NaBaP (P-62m): calculated and measured properties

Volume: calculated: PET-OMAD-S (machine-learned potential) 27.68 Å³/atom; r²SCAN+D3(BJ)-ATM 27.97 Å³/atom; hybrid DFT (HSE06) 28.34 Å³/atom; r²SCAN+rVV10 28.05 Å³/atom; r²SCANh 28.48 Å³/atom; MACE-MPA-0+D3(BJ) (machine-learned potential) 27.38 Å³/atom; DFT (PBEsol) 27.48 Å³/atom; DFT (r2SCAN) 28.48 Å³/atom; DFT (PBE) 28.66 Å³/atom; LAK 28.77 Å³/atom; PW91 29 Å³/atom; optB86b-vdW 27.84 Å³/atom; DFT-LDA 26.73 Å³/atom; r²SCAN+SOC 28.47 Å³/atom | expt.: 28.37 Å³/atom (diffraction)
Lattice constant a: calculated: DFT (PBEsol) 7.853 Å | expt.: 7.94 Å (diffraction)
Lattice constant c: calculated: DFT (PBEsol) 4.63 Å | expt.: 4.676 Å (diffraction)